DFT results

In the lab, KY(TeO3)2 (Pnma) shows a = 13.563, b = 5.991, c = 8.56 Å (298 K, diffraction, on the paper's own axes). rev-vdW-DF2 predicts that KY(TeO3)2 (Pnma) has a lattice constant a of 13.449 Å, a b lattice parameter of 6.055 Å and a c lattice constant of 8.473 Å.

G₀W₀@PBE predicts that Ba3 Se7 Th1 (Imm2) (on the r2SCAN+rVV10 structure) has a calculated minimum direct energy gap of 2.17 eV.

B3LYP predicts that Hf3Si2 (P4/mbm) has a volume of 19 A^3/atom.

As measured, CsBa2SnS4Cl (P21/c) has a volume of 30.44 Å³/atom (153 K, diffraction). r2SCAN predicts that CsBa2SnS4Cl (P21/c) has a volume of 31 A^3/atom.

In the lab, Li2 O6 Te1 W1 (P21/c) shows a volume of 12.21 Å³/atom (293 K, diffraction). revPBE gives Li2 O6 Te1 W1 (P2$_{1}$/c) a volume of 13 A^3/atom.

When I4 S1 Tl6 (P4/mnc) is measured, the volume is 36.69 Å³/atom (293 K, diffraction). BLYP gives I4 S1 Tl6 (P4/mnc) (remark: it relaxed far from the starting structure) a volume of 50 A^3/atom.

In the lab, BiMn2O5 (Pbam) shows a bulk modulus of 138 GPa (synchrotron powder XRD in diamond anvil cell). BLYP gives mullite-type BiMn$_{2}$O$_{5}$ a bulk modulus B of 119 GPa.

optB86b-vdW gives WAl4 (Cm) a magnetic moment of 0.0 μB per atom.

In the lab, Ni3(BO3)2 (Pnnm) shows a = 4.459, b = 5.396, c = 8.297 Å (diffraction, on the paper's own axes). r2SCAN+D4 predicts that Ni3(BO3)2 (Pnnm) has a lattice constant a of 4.457 Å, a b lattice parameter of 5.403 Å and a c lattice constant of 8.243 Å.

revPBE gives parascandolaite (KMgF$_{3}$) a formation energy from the elements of -3.1 eV/atom.

r2SCAN predicts that olivine-type Mg$_{2}$GeSe$_{4}$ has a volume of 24 A^3/atom.

r2SCANh predicts that spinel-type K$_{2}$Hg(CN)$_{4}$ has an isotropic modulus of rigidity of 2.86 GPa, an aggregate Young's modulus of 8.12 GPa, an isotropic transverse contraction ratio of 0.421, an elastic modulus C$_{11}$ of 22.6 GPa, an elastic modulus C$_{12}$ of 14.5 GPa and an elastic modulus C$_{13}$ of 14.5 GPa.

Experiment gives Na2Ti6O13 (C2/m) a formation enthalpy of -6320 kJ/mol (powder, 298.15 K, hydrofluoric acid solution calorimetry). HSE06 gives Na2Ti6O13 (C2/m) a formation energy from the elements of -3.0 eV/atom.

PBE gives cubic Co$_{3}$O$_{4}$ (remark: the highest polar mode's) a ν$_{TO}$(Γ) of 585 cm-1.

Experimentally, LiZnNbO4 (P4322) has a = 6.098 Å (tetragonally distorted spinel). r2SCAN+D3 gives tetragonal spinel LiZnNbO$_{4}$ a lattice constant a of 6.050 Å and a c lattice constant of 8.319 Å.

Experiment gives PdAu3 (alloy, Fm-3m) a formation enthalpy of -32 kJ/mol (298 K, direct reaction calorimetry). BEEF-vdW, with its ensemble's spread predicts that Cu3Au-type PdAu$_{3}$ has a formation energy from the elements of -0.1 eV/atom.